Simulation summary

r²SCAN+rVV10 predicts that PtGeTe [P2₁3, no. 198] has a maximum directional lattice thermal conductivity at 300 K from the Boltzmann transport equation with r2SCAN of 16.50 W/mK.

r2SCAN gives SrGeO₃ [P2₁/c, no. 14] a density of 4.66 g/cm^3, an energy relative to competing phases of 22 meV atom⁻¹ and an E_coh of 5.34 eV/atom. Measurements on SrGeO3 (triclinic, P-1) find a density of 4.47 g/cm³ (direct density measurement).

r²SCAN+rVV10 predicts that the (010) CaCdSe₂ surface [Pmn2₁, no. 31] has a surface energy σ of 0.48 J/m².

r2SCAN predicts that BaC₆ [P6₃/mmc, no. 194] has an E_form of -0.14 eV/atom.

r2SCAN predicts that Pt₃Se₂ [R32, no. 155] has a volume of 18.8 A^3/atom.

r2SCAN predicts that Cu₄Zn₃Ga [P4/mmm, no. 123] has a G-modulus of 42 GPa and a Young's modulus (Y) of 114 GPa.

TASK gives MgHgSeS [P3m1] a calculated offset of the lowest direct gap above the band gap from the TASK meta-GGA of 0.00 eV.

r²SCAN, harmonic gives ordered Hf₀.₅Zr₁.₅C [R3̄m, no. 166] a lowest Γ-point optical phonon frequency (r2SCAN, negative if imaginary) of 134 cm-1, a r2SCAN frequency of the highest-lying Γ phonon before the LO-TO correction of 627 cm-1, a lowest cell-doubling phonon frequency (r2SCAN, negative if imaginary) of 67 cm-1, a r²SCAN minimum phonon frequency (negative if imaginary, otherwise set to 0) of 0 cm-1, an upper limit of the r2SCAN phonon spectrum of 628 cm-1 and an average phonon frequency (r2SCAN) of 300 cm-1.

r2SCAN predicts that Mo₃Cr₂MnB₄ [Pm, no. 6] has a density of 7.96 g/cm^3, an energy relative to competing phases of 34 meV atom⁻¹, an E_coh of 5.59 eV/atom and an electronic density of states at the Fermi level N(EF) of 0.48 per eV per atom.

HSE06 predicts that beta-PtO₂ [Pnnm, no. 58] has a calculated energy gap of 2.04 eV. In experiments on PtO2 (P-3m1), the band gap is 1.3 eV (film, optical).

HSEsol predicts that V₂O₅ [P4/n, no. 85] has a volume of 12.8 A^3/atom. Measurements on V2O5 (Pmmn) find a volume of 12.91 Å³/atom (diffraction).

Boltzmann equation in PBEsol gives In₂Te₂Se [Cc, no. 9] (temperature: 300) a PBEsol-BTE ⟨κ_lat⟩ at 300 K of 1.19 W/mK, a lattice thermal conductivity along the least conductive direction at 300 K (BTE, PBEsol) of 0.85 W/mK, a ratio of highest to lowest directional lattice thermal conductivity at 300 K from the Boltzmann transport equation with PBEsol of 1.77, a mean relative phonon linewidth at 300 K (BTE, PBEsol) of 2.51 % and a relative contribution of phonon coherences to the lattice thermal conductivity at 300 K (BTE, PBEsol) of 6.53 %.

r²SCAN with the coupling to phonons predicts that Nb5In [Cmmm] has a Sommerfeld coefficient γ (r2SCAN, SOC-corrected where applicable) of 18.42 mJ/(mol K²).

r2SCAN gives the (101) marcasite LiO₂ surface a valence band maximum below the vacuum level of 4.56 eV.

r2SCAN predicts that Ti2InN [P63/mmc] has an electrical resistivity of a square nanowire 8 nm wide at 300 K (r2SCAN, with any SOC correction) of 54.5 μΩ-cm, an electron momentum relaxation time at 300 K (Drude model) of 12.62 fs, a ρph(77 K) from Ziman's formula (r2SCAN, with any SOC correction) of 2.89 μΩ-cm, an intraband plasma energy at the r2SCAN level of 3.40 eV, a (1/ρ)(dρ/dT) of the phonon-limited resistivity at 300 K in r2SCAN with any SOC correction of 0.424 % per K and a resistivity anisotropy ρ_max/ρ_min (r2SCAN, with any spin-orbit correction) of 1.09.

Boltzmann equation in r²SCAN predicts that ZnInAsTe [R3m, no. 160] has a r2SCAN BTE coherent share of κ_lat at 300 K of 0.57 %, a r2SCAN Boltzmann-transport lattice thermal conductivity anisotropy (highest/lowest direction) at 300 K of 1.24, a κ_lat along the lowest-conductivity axis (T = 300 K, BTE, r²SCAN) of 10.14 W/mK, a r2SCAN Boltzmann-equation mean phonon linewidth relative to frequency at 300 K of 1.53 % and a r2SCAN direction-averaged lattice thermal conductivity κL at 300 K of 11.8 W/mK.